Simulation summary

[GGA-PBEsol] Pt₃Ge (Pm3̄m, no. 221), with the lattice vectors of Pt₃Sn: electronic density of states near the Fermi level (within about 0.2 eV) = 0.414 states/eV per atom, average vF = 2.987 10⁵ m/s, Hill shear modulus = 36.71 GPa, isotropic Young's modulus in the Voigt–Reuss–Hill (VRH) scheme = 102.4 GPa, C11 = 205.5 GPa, C12 = 139.6 GPa
[DFT-LDA] Au₈O₃S (P4̄2m, no. 111), under biaxial strain of +1.6% in the (001) plane, other dimensions fixed: theoretical band-gap energy = 0.30 eV
[GGA-PBEsol] Fe₂Pt₃Pd₃ (P4mm, no. 99): electronic density of states near the Fermi level (within about 0.2 eV) = 0.913 states/eV per atom, degree of spin polarisation around EF = -35.12 %, largest atomic spin magnetic moment = 3.372 Bohr magnetons
[PBE+U] MgCu₃Ni₄O₈ (R3̄m, no. 166): ΔHf = -1.26 eV/atom
[GGA-PBE] Ta₆AlSi (Pm3̄, no. 200): theoretical band-gap energy = 0.00 eV
[LAK] InGa₃N₄ (P6̄m2, no. 187): theoretical Eg (direct) = 1.421 eV [expt.: InGa3N4 (alloy, P63mc): band gap = 2.55 eV (film, 105 nm, 295 K, optical transmission)]
[GGA-PBE] alpha-WP₂, at a pressure of 1.5 GPa: atomic volume = 14.7 Å³ per atom [expt.: WP2 (C2/m) at ambient pressure: volume = 14.60 Å³/atom (diffraction)]
[WC] InGaSe₂, atomically thin sheet, in-plane strain: +4.8%, biaxial: EA = 4.85 eV
[rSCAN] AgBiPCl, atomically thin sheet, in-plane strain: -1%, biaxial (remark: doubtful): ionization energy = 4.10 eV
[GGA-PBEsol] NbW₂MoSi₈ (Cmmm, no. 65): lattice parameter a = 4.545 angstrom, b-axis length = 7.904 angstrom, lattice constant c = 9.088 angstrom, theoretical density = 7.947 g/cm^3, mean NN distance = 2.612 angstrom
[DFT-LDA] Ba₂SrTi₃O₉ (Cmmm, no. 65): theoretical band-gap energy = 1.66 eV
[LAK] Li₂BiVO₆ (P4/m, no. 83), with the lattice vectors of Li₂BiNbO₆: theoretical band-gap energy = 0.00 eV